Q: What does rVV10 give for a free-standing 2D crystal of HfTeSe₄ in P2/m (1L nanosheet)?
A: The theoretical E_gap is 1.0 eV.

Task: estimate the HSEsol result for the (010) facet of Ta₃Nb₂Fe in Cmmm (13.5 Å thick layer).
Answer: theoretical E_gap 0.0 eV

Task: estimate the HSE06 result for Sr₂Ni₄Mg₃Zn₃ in Cmmm.
Answer: theoretical E_gap 0.0 eV

Q: What does HSE06 give for the (001) facet of KFeCl₄ in P2₁/c (4.9 Å thick layer)?
A: The theoretical E_gap is 3.9 eV.

Task: estimate the r2SCAN result for the (100) facet of RbLiZnO₂ in I4̄m2 (5.2 Å thick layer).
Answer: theoretical E_gap 1.3 eV

Q: What does r2SCAN+SOC give for the (100) facet of LaRuIrB₂ in I4̄m2 (3.9 Å thick layer)?
A: The theoretical E_gap is 0.0 eV.

Q: What does PBEsol give for Ta₂Nb₂As₇P in P1?
A: The theoretical E_gap is 0.0 eV.

Task: estimate the HSE06 result for the (001) surface of HfTe2Cl2 in C2/m (12.9 Å film).
Answer: theoretical E_gap 1.0 eV

Q: What does HSE12s give for the (100) facet of Ti₃Ge in Cmcm (9.0 Å thick layer)?
A: The theoretical E_gap is 0.0 eV.

Q: What does PBEsol+DMFT give for Ba₂TiRuO₆ in Fm3̄m?
A: The theoretical E_gap is 0.0 eV.

When bulk LaOBr (P4/nmm) is measured, the optical gap is 5.35 eV (powder, diffuse reflectance edge).
Q: What does HSEsol give for the (101) surface of LaOBr in P4/nmm (14.3 Å film)?
A: The theoretical E_gap is 4.1 eV.

Task: estimate the PBEsol result for the (110) facet of K₂Li₂SnTe₄ in Fmm2 (4.3 Å thick layer).
Answer: theoretical E_gap 1.5 eV

Task: estimate the PBEsol result for LaAu₃Al₃ in Pmmn.
Answer: theoretical E_gap 0.0 eV

Task: estimate the HSE06 result for the (101̄0) facet of MnAl₆Si₂ in P6̄2m (11.8 Å thick layer).
Answer: theoretical E_gap 0.0 eV

Q: What does HISS give for the (112̄0) facet of Y₃ScC₂Se₂ in P3m1 (5.5 Å thick layer)?
A: The theoretical E_gap is 1.2 eV.

Q: What does r2SCAN give for a (110)-cut slab of ZnAl₃ (thickness ≈ 8 Å, indexed as {100} in the underlying cubic cell)?
A: The theoretical E_gap is 0.0 eV.

Q: What does HSE06 give for NpOSe in P4/nmm (remark: doubtful)?
A: The theoretical E_gap is 0.0 eV.

Task: estimate the HSE06 result for a (001)-cut slab of Ba₄InO (ca. 9 Å thick, in the ordered crystal's own setting, outermost Ba sites occupied by Sr).
Answer: theoretical E_gap 0.0 eV

As measured, bulk Sb2Se1.5Te1.5 (alloy) has an optical gap of 0.09 eV (optical properties).
Q: What does HSEsol give for the (001) surface of Sb4Se3Te3 in Immm (10.8 Å film)?
A: The theoretical E_gap is 0.0 eV.

Task: estimate the PBEsol result for the (112̄0) facet of V₂Mn₃CoSi₂ in R3m (7.9 Å thick layer) (remark: doubtful).
Answer: theoretical E_gap 0.0 eV

Task: estimate the HSE06 result for Co₂Rh₃PtNi₂ in Cm.
Answer: theoretical E_gap 0.0 eV

Task: estimate the HSEsol result for SrCrMn₂F₈ in Cmmm (remark: not the ground state).
Answer: theoretical E_gap 2.7 eV

Q: What does HISS give for the (110) facet of TiCoNiZn in F4̄3m (8.1 Å thick layer)?
A: The theoretical E_gap is 0.0 eV.

Task: estimate the N12-SX result for the (010) facet of Cd₂Zn₃Se₂Te₃ in Cm (4.3 Å thick layer).
Answer: theoretical E_gap 3.0 eV